First-principles data

According to r²SCAN+rVV10, Tl$_{2}$SiO$_{3}$ [C2/m] has a calculated smallest direct gap of 2.69 eV.

At the r²SCAN level, the barium bismuth osmium oxide Ba$_{2}$BiOsO$_{6}$ [R$\bar{3}$] shows a cell volume per atom of 15.4 Å3/atom.

At the HSE06 level, RbHgBi intermetallic [P6$_{3}$/mmc] shows a ΔE$_{f}$ of -0.37 eV/atom.

According to r²SCAN, MnBeGe [P63/mmc] has a net magnetization of 0.00 μ_B/atom.

According to HSE06, the cesium tungsten molybdenum oxide Cs$_{8}$WMo$_{3}$O$_{16}$ [Pm] has a calculated smallest direct gap of 6.33 eV, a calculated fundamental gap including spin–orbit effects of 6.33 eV, a density of 4.39 g/cc and an energy relative to competing phases of 0 meV/atom.

At the r²SCAN+U level, the potassium titanium fluoride KTiF$_{3}$ [C2/m] shows a ΔE$_{f}$ of -3.22 eV/atom.

According to DD-r²SCANH with spin-orbit coupling, the barium strontium tantalum oxide Ba$_{3}$SrTa$_{2}$O$_{9}$ [P$\bar{3}$m1] has a calculated bandgap energy of 5.92 eV.

At the r²SCAN+rVV10 level, AgNi2F6 [P21/c] shows a largest altermagnetic splitting between spin-up and spin-down bands of 0.16 eV, an average altermagnetic spin splitting of 0.022 eV and an altermagnetic (AM) stabilisation energy ΔE = min(E$_{non}$-AM) − min(E$_{AM}$) of 5.3 meV per magnetic atom.

At the r²SCAN+rVV10 level, the cesium strontium antimonide CsSr$_{2}$Sb [Fm$\bar{3}$m] shows a cell volume per atom of 36.3 Å3/atom.

According to r²SCAN, the magnesium nickel phosphide MgNi$_{5}$P$_{3}$ [Cmcm] has a net magnetization of 0.00 μ_B/atom.

According to r²SCAN, Mn$_{3}$Ba$_{4}$SiO$_{12}$ [R$\bar{3}$m] has a cell volume per atom of 12.4 Å3/atom.

According to HSE06, In2Se2S [R3m] has a calculated smallest direct gap of 1.62 eV.

According to r²SCAN, FeCu3Sb2 [I-42d] has a density of 7.40 g/cc, an energy relative to competing phases of 203 meV/atom, a cohesive energy of 3.37 eV/atom and a N(E$_{F}$) of 0.26 per eV per atom.

According to r²SCAN+rVV10, beta-BeO$_{2}$H$_{2}$ has a net magnetization of 0.00 μ_B/atom.

According to r²SCAN, BaMgC$_{2}$O$_{6}$ [P6$_{3}$/m] has a ΔE$_{f}$ of -2.33 eV/atom. Measurements on BaMgC2O6 (R-3c) find a formation enthalpy of -2351 kJ/mol (298.15 K, temperature dependence of the solubility product).

According to r²SCAN, SrSiH$_{2}$ [Pnma] has a cell volume per atom of 15.8 Å3/atom.

At the r²SCAN level, the strontium yttrium silver selenide Sr$_{2}$YAgSe$_{4}$ [Cmmm] shows a density of 5.13 g/cc, an energy relative to competing phases of 67 meV/atom and a cohesive energy of 4.43 eV/atom.

According to HSE06, the silver copper niobium selenide Ag$_{2}$CuNbSe$_{4}$ [P$\bar{4}$2m] has a calculated smallest direct gap of 2.53 eV.

At the r²SCAN level, Rb2BeO2 [Ibam] shows a net magnetization of 0.00 μ_B/atom.

At the r²SCAN level, the calcium gallium tantalum oxide Ca$_{2}$GaTaO$_{6}$ [R$\bar{3}$] shows a ΔE$_{f}$ of -3.03 eV/atom.

According to r²SCAN, KUNbO6 [Pbcm] has a density of 4.12 g/cc, an energy relative to competing phases of 87 meV/atom and a cohesive energy of 6.26 eV/atom.

According to r²SCAN, the cesium silver hydride Cs$_{2}$AgH$_{3}$ [P2$_{1}$/c] has a density of 3.88 g/cc and an energy relative to competing phases of -13 meV/atom.

According to r²SCAN, CsSbP$_{2}$O$_{7}$ [P312] has a density of 3.98 g/cc, an energy relative to competing phases of 110 meV/atom and a cohesive energy of 4.83 eV/atom.

According to PBEsol, LiNiN [P-6m2] has a density of 3.56 g/cc and a N(E$_{F}$) of 0.54 per eV per atom.

At the HSE06 level, CaCsBr$_{2}$Cl [I4/mmm] shows a calculated smallest direct gap of 6.03 eV.

According to r²SCAN, Ir$_{2}$Zn$_{2}$In intermetallic [P$\bar{3}$m1] has a density of 12.23 g/cc, a cohesive energy of 3.97 eV/atom and a N(E$_{F}$) of 0.34 per eV per atom.

At the r²SCAN level, the barium aluminum selenide BaAl$_{2}$Se$_{4}$ [I422] shows a clamped-ion permittivity ε$_{∞}$ computed with the r2SCAN functional of 4.82.

According to HSE06+D3, the thallium lutetium sulfide TlLuS$_{2}$ [R$\bar{3}$m] has a calculated bandgap energy of 1.70 eV.

At the r²SCAN level, the niobium osmium antimonide Nb$_{2}$OsSb$_{7}$ [I4/mmm] shows a calculated bandgap energy of 0.00 eV.

At the HSE06 level, the barium copper scandium selenide BaCuScSe$_{3}$ [Cmcm] shows a calculated bandgap energy of 1.44 eV.

At the r²SCAN+rVV10 level, chalcopyrite AgTlS$_{2}$ shows an elastic shear modulus of 12 GPa and an elastic modulus of 33 GPa.

According to r²SCAN, the lithium bismuth fluoride Li$_{3}$BiF$_{6}$ [Cmc2$_{1}$] has a ΔE$_{f}$ of -2.90 eV/atom.